- ZrSiO$_{4}$ [F$\bar{4}$3m], (110) surface, film thickness 11.7 Å: HSE06@PBE CBM depth below vacuum 3.94 eV
- zinc-blende GaSb [F-43m], (110) surface, 13.0 Å film: HSE06 hybrid DFT CBM depth below vacuum 3.78 eV; vs observed: electron affinity = 4.06 eV (single crystal, (110) face, photoelectric threshold minus gap)
- zinc-blende ZnSe, (110) surface, film thickness 8.1 Å: HSE06 hybrid DFT CBM depth below vacuum 3.51 eV; vs observed: electron affinity = 4.12 eV ((110) face, photoemission ionisation energy minus band gap)
- Zn$_{4}$S$_{3}$Se [P3m1], (11$\bar{2}$0) surface, film thickness 3.8 Å: HSE06 hybrid DFT CBM depth below vacuum 2.74 eV
- BaAsBr [Cc], (010) surface, 9.8 Å film: DFT (PBEsol) (remark: doubtful: the cells may differ in a second way, such as a distortion that only some of them made, so their differences needn't come from the stated change) CBM depth below vacuum 3.30 eV
- GeBi$_{2}$Se$_{2}$Te$_{2}$ [R3m], 2D slab, thickness 1 layer: rev-vdW-DF2 (remark: doubtful) CBM depth below vacuum 4.37 eV
- low quartz (SiO$_{2}$), (0001) surface, film thickness 5.5 Å: PW91 CBM depth below vacuum 4.89 eV; vs observed: SiO2 (phase not stated): electron affinity = 0.9 eV
- Zr$_{2}$HfS$_{6}$ [P$\bar{3}$m1], (10$\bar{1}$0) surface, film thickness 8.1 Å: r2SCAN meta-GGA CBM depth below vacuum 5.18 eV
- 1T-HfS$_{2}$ [P$\bar{3}$m1], 2D slab, number of layers: 4: HSE06 hybrid DFT CBM depth below vacuum 4.98 eV
- BiTeI [P3m1], 2D slab, number of layers: 2: PBE+D3(BJ) (remark: doubtful) CBM depth below vacuum 3.84 eV
- Ga$_{2}$NP [R3m], (11$\bar{2}$0) surface, film thickness 3.5 Å: DFT (PBEsol) CBM depth below vacuum 3.34 eV
- Pt4SeS5Te2, sheet: DFT (PBE) (remark: doubtful) CBM depth below vacuum 4.74 eV
- GaIn$_{4}$As$_{5}$ [Imm2], (100) surface, film thickness 8.6 Å: DFT (PBE) CBM depth below vacuum 4.07 eV
- ZrSSe [P3m1], 2D slab, number of layers: 3: HSE06@PBE (remark: doubtful: differences from other cells or methods may come from unequal k-meshes, smearings or other settings) CBM depth below vacuum 4.92 eV
- GeSb2Se2Te2 [R3m], sheet, 2 layers: r2SCAN+rVV10 (remark: doubtful) CBM depth below vacuum 5.06 eV
- monoclinic HfO2 [P21/c], (001) surface, 7.9 Å film: HSE06@PBE CBM depth below vacuum 2.36 eV; vs observed: HfO2 (phase not stated): electron affinity = 2.7 eV
- GeSiO$_{4}$ [P2$_{1}$], (001) surface, film thickness 7.1 Å: DFT (PBE) CBM depth below vacuum 5.35 eV
- 1T-GeI$_{2}$, 2D slab, number of layers: 3: rev-vdW-DF2 CBM depth below vacuum 3.98 eV
- rock-salt CdO, (001) surface, film thickness 9.4 Å: r2SCAN+rVV10 CBM depth below vacuum 4.72 eV
- AlInSb$_{2}$ [P3m1], (11$\bar{2}$0) surface, film thickness 8.9 Å: rSCAN CBM depth below vacuum 3.90 eV
- GaIn$_{2}$P$_{3}$ [Imm2], (010) surface, film thickness 18.2 Å: rSCAN CBM depth below vacuum 3.96 eV
- AgBP2S6 [C2], sheet, 3 layers: DFT (PBEsol) CBM depth below vacuum 4.65 eV
- PtTeS, 2D slab: DFT (PBEsol) CBM depth below vacuum 4.42 eV
- theta-Al$_{2}$O$_{3}$, (100) surface, film thickness 17.4 Å: rev-vdW-DF2 CBM depth below vacuum 2.71 eV; vs observed: Al2O3 (phase not stated): electron affinity = 1 eV
- Ga$_{4}$InSb$_{5}$ [R3m], (11$\bar{2}$0) surface, film thickness 8.8 Å: DFT (PBEsol) CBM depth below vacuum 4.03 eV
- GaAl$_{2}$Se$_{2}$S, 2D slab: PBE0@PBE CBM depth below vacuum 3.28 eV
- α-PbO2-type SnO2 [Pbcn], (100) surface, 7.1 Å film: DFT (PBE) CBM depth below vacuum 6.44 eV; vs observed: SnO2 (P42/mnm): electron affinity = 4.5 eV
- BN [P-6m2], sheet, 4 layers: rSCAN (remark: doubtful) CBM depth below vacuum 1.31 eV; vs observed: BN (cubic, F-43m): electron affinity = -0.3 eV
- Mg2CdO3 [Immm], (010) surface, 6.7 Å film: DFT (PBE) CBM depth below vacuum 3.28 eV
- orthorhombic YbH$_{2}$, (110) surface, film thickness 8.9 Å: r2SCAN meta-GGA (remark: 4f levels left out) CBM depth below vacuum 1.59 eV
- AlSc$_{2}$N$_{3}$ [P$\bar{3}$m1], (10$\bar{1}$0) surface, film thickness 5.4 Å: DFT (PBEsol) CBM depth below vacuum 3.21 eV
- Pt$_{2}$Sn$_{2}$S$_{7}$Se [Cm], 2D slab, thickness 1 layer: LAK (remark: doubtful) CBM depth below vacuum 4.68 eV